Within PW91, tetragonal CoIr (P4/nmm) (P4/nmm atomic arrangement with 50% mixed pairs) is found to have a net spin moment of 0.7 μB per atom.

Within BLYP, tetragonal FeMnNi6 (P4/mmm) (-2.25% (110) biaxial strain) is found to have a net spin moment of 1.2 μB per atom.

As measured, unstrained MnFeB2 (alloy, Pnma) has a saturation moment per atom of 0.6816 μB (magnetometry). MnFeB2 (P21/m) (+0.5% biaxial strain in the (001) plane) was studied in PBEsol, where its net spin moment equals 0.8 μB per atom.

Within PBEsol, orthorhombic FeMnNi2 (Pmmm) (-1% (001) biaxial strain) is found to have a net spin moment of 0.0 μB per atom.

tetragonal Cr4Ge7Mn4 (I4/mmm) was studied in PBE, where its net spin moment equals 1.2 μB per atom.

tetragonal Ba2FeO6Ta (P4/mmm) was studied in PBE (remark: not the ground state), where its net spin moment equals 0.4 μB per atom.

Within PBE, tetragonal Co2Fe5Ni3 (P4/mmm) is found to have a net spin moment of 1.8 μB per atom.

Within PBE+D3(BJ), trigonal Se4VW (P-3m1) is found to have a net spin moment of 0.1 μB per atom.